Simulation summary

Within r²SCAN, ZrTiO4 (C2) is found to have an average volume per atom of 12.9 Å³/atom.

Within r²SCAN, GdAu3O6 (P63mc) is found to have an average volume per atom of 14.4 Å³/atom.

La2HfTiO4N2 (P21) was studied in r²SCAN, where its average volume per atom equals 13.1 Å³/atom.

In the lab, SrZn2Sb2 (P-3m1) shows a volume of 27.06 Å³/atom (diffraction). SrZn₂Sb₂ (#164) was studied in r²SCAN, where its average volume per atom equals 27.2 Å³/atom.

Zr2WN2 (I4/mmm) was studied in r²SCAN, where its average volume per atom equals 12.9 Å³/atom.

Zr2InN (P63/mmc) was studied in r²SCAN, where its average volume per atom equals 17.5 Å³/atom.

PtAu₂O₆ (#58) was studied in r²SCAN, where its average volume per atom equals 11.5 Å³/atom.

As measured, GaN (P63mc) has a volume of 11.52 Å³/atom (diffraction). Within r²SCAN, zinc-blende gallium nitride (#216) is found to have an average volume per atom of 11.4 Å³/atom.

Within r²SCAN, Ti₃Nb₂N₄ (#164) is found to have an average volume per atom of 10.8 Å³/atom.

Within HSE06, LiMgH3 (Pnma) is found to have an average volume per atom of 9.2 Å³/atom.

Bi₄Te (#164) was studied in PBEsol, where its average volume per atom equals 33.5 Å³/atom.

Experimentally, BaMoO4 (I41/a) has a volume of 16.67 Å³/atom (298 K, diffraction). scheelite-type BaMoO4 (I41/a) was studied in r²SCAN, where its average volume per atom equals 16.8 Å³/atom.

CsYFeS₃ (#63) was studied in r2SCAN+rVV10, where its average volume per atom equals 26.7 Å³/atom.

CdGeTe₂ (#160) was studied in r2SCAN+rVV10, where its average volume per atom equals 33.0 Å³/atom.

In the lab, Mg2Mo3O8 (P63mc) shows a volume of 10.93 Å³/atom (293 K, diffraction). Within r²SCAN, Mg₂Mo₃O₈ (#160) is found to have an average volume per atom of 11.7 Å³/atom.

Cs₂TlCuSnTe₄ (#19) was studied in r²SCAN, where its average volume per atom equals 38.9 Å³/atom.

Lu₃Cu₆ScIn₂O₁₂ (#162) was studied in r2SCAN+U, where its average volume per atom equals 13.9 Å³/atom.

Within HSEsol, BaIn₄Se₇ (#7) is found to have an average volume per atom of 30.1 Å³/atom.

Ag6Zn2Si (P-62m) was studied in r²SCAN, where its average volume per atom equals 16.1 Å³/atom.

Within r²SCAN, LiSc6B8N3 (P-3m1) is found to have an average volume per atom of 10.3 Å³/atom.

Sr2Y4Cu2Fe2O13 (C2/c) was studied in r2SCAN+U, where its average volume per atom equals 12.8 Å³/atom.

Within r2SCAN+rVV10, Be₃PoTe₂ (#44) is found to have an average volume per atom of 23.3 Å³/atom.

Ti9Sn4O26 (I41/amd) was studied in B3LYP, where its average volume per atom equals 12.3 Å³/atom.

Within r²SCAN, Mg₂ZnO₃ (#164) is found to have an average volume per atom of 9.4 Å³/atom.

CsScHf7O16 (P1) was studied in r2SCAN0, where its average volume per atom equals 14.9 Å³/atom.

V₃Ru₅CuGe (#166) was studied in r²SCAN, where its average volume per atom equals 13.2 Å³/atom.

Sc₄CON₂ (#166) was studied in r²SCAN, where its average volume per atom equals 11.8 Å³/atom.

CaMgN (#166) was studied in r²SCAN, where its average volume per atom equals 17.1 Å³/atom.

Within r²SCAN, BiCu₂BS₄ (#152) is found to have an average volume per atom of 17.8 Å³/atom.

Within r²SCAN, Fe₃Co₂ (#139) is found to have an average volume per atom of 11.5 Å³/atom.

Within r²SCAN, SrCaPbMoO6 (Pc) is found to have an average volume per atom of 14.2 Å³/atom.

Within HSE06, K₆Mg₃As₄S₁₃ (#161) is found to have an average volume per atom of 28.4 Å³/atom.